[GW (G0W0 from LDA)] hexagonal diamond (C), (10-10)-plane biaxial strain: -4.5%, cell clamped out of plane: computed band gap = 4.34 eV; vs measured: unstrained C (diamond, Fd-3m): band gap = 5.4 eV (0 K)
[rev-vdW-DF2] Sn in Ia-3, -1% uniaxial strain along [001]: density of states within about 0.2 eV of the Fermi level = 0.314 states/eV per atom, energy relative to the unstrained cell = 0.444 meV/atom, uniaxial stress, positive in tension = -0.427 GPa
[PBE] HfO4W in Cmmm, no. 65, +1.2% (001) biaxial strain: volume = 12.3 Å³ per atom
[MACE-MPA-0+D3(BJ) (machine-learned potential)] Br6K2Se in Fm-3m, no. 225, under uniaxial strain of -2% in the [110] direction: volume = 31.9 Å³ per atom; vs measured: unstrained Br6K2Se (Fm-3m): volume = 30.91 Å³/atom (diffraction)
[PBEsol] Sr2HfSnO6 in C2/m, at 8 GPa: lowest optical phonon at the zone centre (negative if imaginary) = 80.12 cm⁻¹, mean electronic relative permittivity = 4.230, long-wavelength refractive index (mean over directions) = 2.057
[PET-MAD-S 1.6 (machine-learned potential)] As2Ga3N in P3m1, no. 156: elastic constant C44 = 42.51 GPa, Poisson's ratio (Hill average) = 0.292, Vickers hardness (empirical estimate) = 6.193 GPa, longitudinal speed of sound in a polycrystal = 5.040 km/s, transverse speed of sound in a polycrystal = 2.733 km/s, elastic Debye temperature = 341.4 K
[PBE] CoMnNiPt in Pmmm, no. 47: magnetic moment = 1.42 μB per atom
[SevenNet-0 (machine-learned potential)] Zn2SiO4 in I-42d, -1% biaxial strain in the (001) plane: volume = 11.7 Å³ per atom; vs measured: unstrained Zn2SiO4 (R-3): volume = 12.42 Å³/atom (diffraction)
[r²SCAN] h-BN in P6_3/mmc, no. 194, +2% (0001) biaxial strain: electron effective mass = 0.54 electron masses
[HSE06] InBAl2N4 in P3m1: computed band gap = 2.31 eV
[GLLB-SC] AlAs2Ga in P3m1, no. 156: electron effective mass = 0.15 electron masses
[PBEsol] cubic SrHfO3 in Pm-3m: shear modulus (Hill average) = 104.5 GPa, Young's modulus (Hill average) = 261.3 GPa, elastic constant C11 = 369.3 GPa, elastic constant C12 = 76.61 GPa, elastic constant C44 = 83.24 GPa; vs measured: SrHfO3 (orthorhombic perovskite, Pnma): shear modulus = 87.9 GPa (ceramic, 298 K, 91% dense, ultrasonic pulse-echo), Young's modulus = 220 GPa (ceramic, 298 K, 91% dense, ultrasonic pulse-echo)